DFT results

alpha-CsCl, under biaxial strain of +1.5% in the (001) plane | revPBE (remark: without LO-TO splitting) | highest optical phonon frequency at Γ: 64 1/cm; vs expt.: CsCl (Pm-3m): highest zone-centre phonon = 101 cm⁻¹ (film, far-infrared transmission)
GaSbTe3 (Immm) | r2SCAN meta-GGA | N(E) within ~0.2 eV of EF: 0.354 states/eV per atom
SnSiO4 (P2), +2.4% biaxial strain in the (010) plane | DFT (PBEsol) | longest Si–neighbour distance in the first coordination sphere: 1.652 Å | lattice strain Δd/d0 of the (010) planes: -2.468 %
cubic perovskite CsNbO3 | r2SCAN meta-GGA | formation enthalpy: -2.5 eV/atom
Mg5S4Se (R3m) | PET-OMAD-S (machine-learned potential) | B0: 54 GPa
ScGaAl2N4 (Pm), shear strain of +3.6% between the [001] and [010] directions | PET-OMAD-S (machine-learned potential) | strain energy per atom: 3.290 meV atom⁻¹ | tangential stress: 2.518 GPa
ZrNb2N3 (P-3m1) | DFT (PBEsol) | N(E) within ~0.2 eV of EF: 0.419 states/eV per atom
Fe2Co3Ni3 (Fmmm) | MACE-MPA-0 (machine-learned potential) | volume: 11 Å^3/atom
RhAl3 (Pm-3m), ε_[111] = +2%, uniaxial | DFT (PBE) | N(E) within ~0.2 eV of EF: 0.324 states/eV per atom | mean Fermi velocity ⟨vF⟩: 6.145 10⁵ m/s | strain energy per atom: 1.841 meV atom⁻¹ | applied uniaxial stress (σ > 0 for tension): 1.914 GPa
NaLiPd6 (C2/m) | r2SCAN meta-GGA | shortest Li nearest-neighbour distance: 2.679 Å | longest Li–neighbour distance in the first coordination sphere: 2.792 Å
Pt4AgPdSn2 (R3m) | DFT (PBEsol) | N(E) within ~0.2 eV of EF: 0.404 states/eV per atom
CaZnFe4O8 (R3m) | rigid-ion Morse (force field) | volume: 11 Å^3/atom
Al5InGa2Sb2As6 (Pm), ε_[010] = -1%, uniaxial | DFT (PBEsol) | calculated minimum direct band gap: 0.571 eV
HfCrSb2 (P-3m1), (0001) biaxial strain, ε∥ = +2%, ε⊥ = 0 | DFT (PBEsol) | magnetization M: 0.0 μB per atom
Ge5Si3C2 (R3m) | DFT (PBEsol) | N(E) within ~0.2 eV of EF: 0.139 states/eV per atom
BaPbTi2O6 (P4mm) | DFT (PBEsol) | formation enthalpy: -2.8 eV/atom
Ni4AgZn5 (P4/mmm), ε_[110] = -0.75%, uniaxial | PET-OMat-S (machine-learned potential) | strain energy per atom: 0.142 meV atom⁻¹ | applied uniaxial stress (σ > 0 for tension): -0.488 GPa
ZnV2Se4 (Fd-3m) | DFT-LDA (remark: doubtful) | N(E) within ~0.4 eV of EF: 0.810 states/eV per atom | spin polarisation near the Fermi level: 90.99 %
Ru3NiSi4 (Pm) | DFT-LDA | N(E) within ~0.2 eV of EF: 0.427 states/eV per atom
Ge3Si3N8 (R3), under biaxial strain of -1.2% in the (0001) plane | DFT (PBEsol) | average in-plane stress (tensile positive): -6.247 GPa
CuTiO2 (R-3m) | DFT (PBEsol) | lattice constant a: 2.914 Å | c-axis length: 17.88 Å | calculated density: 5.434 g/cm3 | mean nearest-neighbor separation: 1.900 Å
PbHgSe2 (R-3m) | DFT (PBE) (remark: without LO-TO splitting) | highest optical phonon frequency at Γ: 132 1/cm
PbMg2SeTe2 (Imm2), ε_[010] = +1%, uniaxial | HSE06@PBE | calculated minimum direct band gap: 2.179 eV
CdZnSe2 (P3m1) | PET-MAD-S 1.6 (machine-learned potential) | volume: 26 Å^3/atom